Calculations on a 2D sheet of strontium tin oxide (SrSn$_3$O$_4$) with HSE06@PBE yield a calculated band gap of 2.69 eV.

With PET-OMat-S (machine-learned potential), we obtain for Pt$_3$Hg$_3$Ga$_2$ intermetallic in Pm, no. 6 a lowest optical phonon at the zone centre (negative if imaginary) of 19.72 cm⁻¹.

Calculations on ordered Hf$_{0.5}$Zr$_{0.5}$Cl$_4$ in P2, no. 3 with LDA (remark: doubtful) yield a hole mass (harmonic mean over directions) of 1.861 m_e.

With PBEsol, we obtain for HfTi3O8 in C222 a formation energy of -3.27 eV per atom.

Calculations on Zn$_2$Sn$_2$GeO$_8$ in C2/m, no. 12 with MACE-MPA-0 (machine-learned potential) (remark: without LO-TO splitting) yield a highest zone-center phonon of 674 cm⁻¹.

Calculations on potassium silver oxide (KAgO) in I4/mmm, no. 139 with PBEsol yield a volume of 21.6 Å³ per atom. When it is measured, the volume is 22.40 Å³/atom (diffraction).

Calculations on zirconium(IV) carbide in R3m, no. 160 with PBEsol yield a volume of 16.0 Å³ per atom. Measurements on ZrC (Fm-3m) find a volume of 12.98 Å³/atom (298 K, diffraction).

With PBEsol, we obtain for cubic disilver oxide in Pn-3m, no. 224 a lowest optical phonon at the zone centre (negative if imaginary) of 43.69 cm⁻¹.

Calculations on In$_3$Te$_2$S in P-3m1, no. 164 ((0001) in-plane biaxial strain of +1.5%, no out-of-plane cell relaxation) with WC yield a density of states within about 0.2 eV of the Fermi level of 0.448 states/eV per atom.

Calculations on In$_2$AlP$_2$Sb in P3m1, no. 156 with PET-OMat-S (machine-learned potential) yield a volume of 27.3 Å³ per atom.

With PBE, we obtain for cadmium zinc scandium oxide (CdZnSc$_4$O$_8$) in F-43m, no. 216 a hole mass (harmonic mean over directions) of 0.949 m_e.

With PBE+D3, we obtain for zinc-blende HgSe in F-43m (remark: without LO-TO splitting) a highest zone-center phonon of 128 cm⁻¹. Measurements on it find a highest zone-centre phonon of 133 cm⁻¹ (90 K, Raman scattering).